Computed values

According to DFT (PBEsol), Ni₂GeSi (P2₁) (+2% biaxial strain in the (001) plane) has a longest Si–X distance (X = first-shell neighbor) of 2.901 Å and an ε⊥ (normal to the (001) plane) of -2.706 %.

In experiments on unstrained BaTiO3 (Pm-3m), the band gap is 3.41 eV (thermal gap from high-temperature equilibrium conductivity (above 600 C), conductivity minimum vs PO2). According to r2SCAN meta-GGA, cubic BaTiO3 (Pm-3m) (-1.2% uniaxial strain along [110]) has a calculated VBM–CBM gap of 2.14 eV.

At the MACE-MPA-0 (machine-learned potential) level, HgCdSe₂ (P3m1) (at 1 GPa) shows a volume of 30.0 Å³/atom.

At the DFT (PBEsol) level, MoSi (Cmmm) shows a DOS within ~0.2 eV of EF of 0.759 states/eV per atom and a ⟨vF⟩ of 6.147 10⁵ m/s.

According to DFT (PBEsol), Y2Sc2AlN5 (Cm) has a minimum distance from Al to its nearest neighbors of 2.007 Å and a longest Al–X distance (X = first-shell neighbor) of 2.313 Å.

When HfPtSi (Pnma) is measured, a = 6.549, b = 3.883, c = 7.506 Å (powder XRD, on the paper's own axes). According to DFT (PBE), HfPtSi (Pnma) has a density of 13.70 g/cm^3, a mean NN distance of 2.569 Å, an a-axis length of 6.589 Å, a lattice constant b of 3.905 Å, a c-axis lattice parameter of 7.569 Å and an average Hf-site bond length (15 nearest neighbors) of 3.048 Å.

According to PBE+D3(BJ), 1T-HfSe2 (P-3m1) (+1.5% biaxial strain in the (0001) plane, other dimensions held) has a strain energy per atom of 3.936 meV per atom and an average in-plane stress (tensile positive) of 2.042 GPa.

According to SCAN, WMoIrPt (Pmm2) (+2% uniaxial strain along [001], other dimensions held) has a DOS within ~0.2 eV of EF of 0.441 states/eV per atom, a ⟨vF⟩ of 6.013 10⁵ m/s, a strain energy per atom of 11.23 meV per atom and a stress along the uniaxial loading direction (positive for tension) of 11.79 GPa.